Calculated properties

compound; space group; theory; V/N [A^3/atom]; experiment
Be3SiAs2Po2; P-4m2; r²SCAN+rVV10; 21.6; -
Bi2AlGa2InSb2; R3m; DFT (r2SCAN); 32.1; -
ScLaO3; R3c; PBE0; 13.3; ScLaO3 (Pnma): volume 13.31 Å³/atom (diffraction)
NiSmP; P63/mmc; DFT (r2SCAN); 17.7; -
NiPbAg3NaO6; P312; r²SCAN+U; 13.6; -
Cd2ZnBe7Te10; C2; r²SCAN+rVV10; 25.0; -
LaNiBC; P4/nmm; DFT (r2SCAN); 13.9; -
RbKMgSb; P4/nmm; DFT (r2SCAN); 42.9; -
Sr4Sn2Se9; Pbam; r²SCAN+rVV10; 27.7; volume 27.64 Å³/atom (293 K, diffraction)
Ba2Hg(BO3)2; Pbca; r²SCAN0; 17.4; -
RuFe4Si5; R-3m; DFT-PBEsol; 10.7; -
SnMn2; P31m; DFT (r2SCAN); 17.9; SnMn2 (P63/mmc): volume 15.48 Å³/atom (diffraction)
Pt2PdMnO6; Cmmm; r²SCAN+U; 11.4; -
SrLa2Mn3Sn3; P4/nmm; DFT (r2SCAN); 27.0; -
BaCaSi; P4/nmm; rev-vdW-DF2; 32.6; -
Ni3Zn3Ge4; Im-3m; DFT (r2SCAN); 14.6; -